PBE run on monoclinic Ga4 Ni3 (001) surface in C2/m, 13.9 Å film finished: work function Φ = 4.3 eV
PBEsol run on orthorhombic Fe3 Ni2 (001) surface in Immm, 6.6 Å film finished: work function Φ = 4.6 eV
LDA run on GeIn2Te4 in R-3m, sheet, 1 layer finished: work function Φ = 5.4 eV
PBE run on Sr4Bi2O in I4/mmm, (100) surface, 12.6 Å film finished: work function Φ = 2.9 eV
PBEsol run on TiNiSi4 in P4/mmm, (101) surface, 12.6 Å film finished: work function Φ = 5.0 eV
PBEsol run on tetragonal Cu2 Zn1 (100) surface in I4/mmm, 6.6 Å film finished: work function Φ = 4.3 eV
r2SCAN run on tetragonal Ag2 Pr1 Si2 (100) surface in I4/mmm, 4.2 Å film finished: work function Φ = 3.8 eV
LDA run on monoclinic Ni5 Pd2 (100) surface in C2/m, 4.2 Å film finished: work function Φ = 5.2 eV
PBE run on cubic Al12 W1 (001) surface in Im-3, 11.3 Å film finished: work function Φ = 4.0 eV
PBE+D3(BJ) run on monoclinic Mo1 Re1 Se4 in Cm, atomically thin sheet, 2 layers finished: work function Φ = 4.2 eV
PBE run on hexagonal Mn3 Sn1 (0001) surface in P63/mmc, 6.5 Å film finished: work function Φ = 4.3 eV
PW91 run on Si2CGe in P3m1, (11-20) surface, 10.4 Å film finished: work function Φ = 4.3 eV
PBE run on α-NaCoO2 (11-20) surface, 4.4 Å film finished: work function Φ = 3.5 eV
r2SCAN run on Bi1 F1 Sr1 Te2, Bi(Sr)^{0} in a sheet, 20-atom cell (remark: doubtful) finished: work function Φ = 4.1 eV
PBE+D3(BJ) run on tetragonal FeTe, atomically thin sheet, 2 layers finished: work function Φ = 4.3 eV; vs lab value: FeTe (P4/nmm): work function 4.43 eV (film, 10 layers, (001) face, UPS)
AM05 run on PtPdGe2 in Pmc21, (010) surface, 12.3 Å film finished: work function Φ = 4.6 eV
PBEsol run on trigonal C1 Hf1 Mo1 (11-20) surface in P3m1, 4.7 Å film finished: work function Φ = 3.5 eV
PBE run on tetragonal Co2 Si2 Zr1 (100) surface in I4/mmm, 5.6 Å film finished: work function Φ = 4.2 eV
RPBE run on monoclinic Cu1 In2 (010) surface in C2/m, 6.9 Å film finished: work function Φ = 4.1 eV
LDA run on AgCrS2 in R3m, (11-20) surface, 3.5 Å film finished: work function Φ = 5.0 eV
PBEsol run on Ru2Ni in P-3m1, (11-20) surface, 3.9 Å film finished: work function Φ = 4.5 eV
optB88-vdW run on CoAg in P-6m2, (11-20) surface, 6.6 Å film finished: work function Φ = 4.3 eV
PBEsol run on orthorhombic Mo1 W1 (100) surface in Cmmm, 6.3 Å film finished: work function Φ = 4.1 eV
LDA run on orthorhombic Mo1 Si4 W1 (010) surface in Pmmn, 15.7 Å film finished: work function Φ = 4.7 eV
PW91 run on orthorhombic N5 Nb1 Ti4 (001) surface in Immm, 15.2 Å film finished: work function Φ = 2.8 eV
PBEsol run on hexagonal B1 C1 Mg1 (11-20) surface in P-6m2, 5.7 Å film finished: work function Φ = 3.4 eV
PBEsol run on orthorhombic Ge1 Ni1 Pt1 Si1 (100) surface in Pmn21, 3.5 Å film finished: work function Φ = 4.8 eV
PBEsol run on tetragonal Nb1 P1 (110) surface in I41md, 3.5 Å film finished: work function Φ = 4.3 eV
PBEsol run on tetragonal B2 Co1 V1 (100) surface in I-4m2, 7.4 Å film finished: work function Φ = 4.6 eV
PBE run on RuVO4 in Cmmm, (100) surface, 9.8 Å film finished: work function Φ = 5.3 eV
PBE+D3(BJ) run on CdI2-type TiTe2, atomically thin sheet, 1 layer finished: work function Φ = 4.8 eV; vs lab value: TiTe2 (1T-CdI2 type, P-3m1): work function 5.5 eV ((001) face, very-low-energy electron diffraction)
PBE+D3(BJ) run on tetragonal Cu1 O2 Sn1 in P4mm, atomically thin sheet, 2 layers (remark: doubtful) finished: work function Φ = 5.1 eV